Computed values

| Formula | Symmetry | Case | Method | Remark | Result | lab value |
|---|---|---|---|---|---|---|
| CdTiSb2 | P3m1 | - | MACE-MPA-0 (machine-learned potential) | doubtful: it relaxed to a cell whose proportions differ from the given one's by over 8%; without LO-TO splitting | highest phonon wavenumber at q = 0 (without LO–TO splitting) 188 cm⁻¹ | - |
| ZnAl2SnN4 | Pm | - | r2SCAN meta-GGA | - | electron band mass 0.20 mₑ | - |
| Cd5ZnS5Se | P3m1 | - | DFT (PBE) | without LO-TO splitting | highest phonon wavenumber at q = 0 (without LO–TO splitting) 284 cm⁻¹ | - |
| ordered Hg0.25Zn0.75Se0.5Te0.5 | Pmm2 | +1% biaxial strain in the (001) plane, other dimensions held | PET-OMat-S (machine-learned potential) | - | strain energy Es 1.691 meV/atom; mean in-plane stress (negative in compression) 0.940 GPa | - |
| cubic SrVO3 | Pm-3m | +0.5% biaxial strain in the (111) plane | PW91 | - | magnetic moment 0.00 μB/atom | - |
| NaCl-type cesium bromide | - | - | DFT (PBEsol) | - | orientationally averaged electronic relative permittivity εr,∞ 2.650; n_avg (long-wavelength limit, mean over directions) 1.628; linear birefringence (e-ray index minus o-ray index) 0.000 | CsBr (Pm-3m): electronic permittivity = 2.83, refractive index = 1.67 (infrared optical material) |
| Ga2AlN3 | Cm | - | DFT (PBE) | - | hole conductivity effective mass (directional harmonic mean) 0.618 mₑ | - |
| TiVP4O14 | P1 | +2% biaxial strain in the (001) plane | DFT (PBE) | - | magnetic moment 0.05 μB/atom | - |
| MnPtTe2 | P-3m1 | +1.5% uniaxial strain along [11-20] | DFT (PBE) | - | density of electronic states g(E) within roughly 0.4 eV on either side of the Fermi level 0.648 states/eV per atom; largest atomic spin magnetic moment 3.607 Bohr magnetons; strain energy Es 0.138 meV/atom; uniaxial stress (+ tensile, − compressive) 0.395 GPa | - |
| TaNbO4 | P21/c | +2.4% biaxial strain in the (100) plane | r2SCAN meta-GGA | - | average volume per atom 12.1 Å³/atom | - |
| aluminum tantalate (AlTaO4) | Cmc21 | at 6 GPa | DFT (PBEsol) | - | density ρ 6.607 g/cc; average nearest-neighbor distance ⟨dNN⟩ 1.829 Å; mean Al-site bond distance (CN = 7) 2.186 Å | AlTaO4 (alumotantite, Pbcn) at ambient pressure: density = 7.47 g/cm³ |
| ordered Ge1.5Si1.5N4 | R3 | -0.5% uniaxial strain along [0001] | PET-OMAD-S (machine-learned potential) | - | average volume per atom 10.4 Å³/atom | - |